Simulation summary

## NiRh$_{2}$Ti$_{3}$ [P$\bar{3}$m1, no. 164]
PET-OMat-S (machine-learned potential) results
atomic volume: 14.6 A^3/atom

## FeIr$_{3}$Ni$_{2}$ [Cmmm, no. 65]
PBEsol results
longitudinal sound velocity v$_{l}$ (polycrystalline): 5.462 km s⁻¹
transverse sound velocity v$_{t}$ of the polycrystalline aggregate: 3.027 km s⁻¹
Debye temperature from elastic constants: 434.1 K

## In$_{4}$NPSb$_{2}$ [R3m, no. 160]
PBEsol results
average DOS within approximately ±0.2 eV of the Fermi level: 0.178 states/eV per atom

## Na$_{5}$InF$_{8}$ [R$\bar{3}$m, no. 166], relaxed from C2/m
r2SCAN results
atomic volume: 14.6 A^3/atom

## Mg$_{2}$BiPO$_{6}$ [Cmcm, no. 63]
MACE-MPA-0 (machine-learned potential) results
atomic volume: 12.8 A^3/atom
observed: Mg2BiPO6 (Pnma): volume 12.25 Å³/atom (diffraction)

## Ti$_{2}$Ru$_{4}$Ni$_{2}$Al$_{3}$Si [I4mm, no. 107], (001) biaxial strain, ε = -2%
r2SCAN results
atomic volume: 12.8 A^3/atom

## Ti$_{2}$Nb$_{2}$WRu$_{3}$ [P4mm, no. 99], P4mm atomic arrangement with 33% mixed pairs
r2SCAN results
atomic volume: 15.4 A^3/atom

## Sn$_{3}$GeO$_{8}$ [Immm, no. 71]
HSE06 results
atomic volume: 11.4 A^3/atom

## In$_{4}$GeTe$_{3}$ [I4/mmm, no. 139]
r2SCAN results
formation energy from the elements: -0.22 eV per atom

## KBaP [F-43m]
HSE06 results
remark: doubtful: two programs disagree under PBEsol
real refractive index (193 nm): 1.255

## Mo$_{3}$Cr$_{2}$ [P4/mmm, no. 123], under uniaxial strain of -1.2% in the [001] direction
PET-OMat-S (machine-learned potential) results
atomic volume: 14.1 A^3/atom

## C$_{8}$H$_{9}$IN$_{2}$O$_{3}$ [P$\bar{1}$, no. 2]
rVV10 results
harmonic average of the effective mass of holes over crystal directions: 3.171 mₑ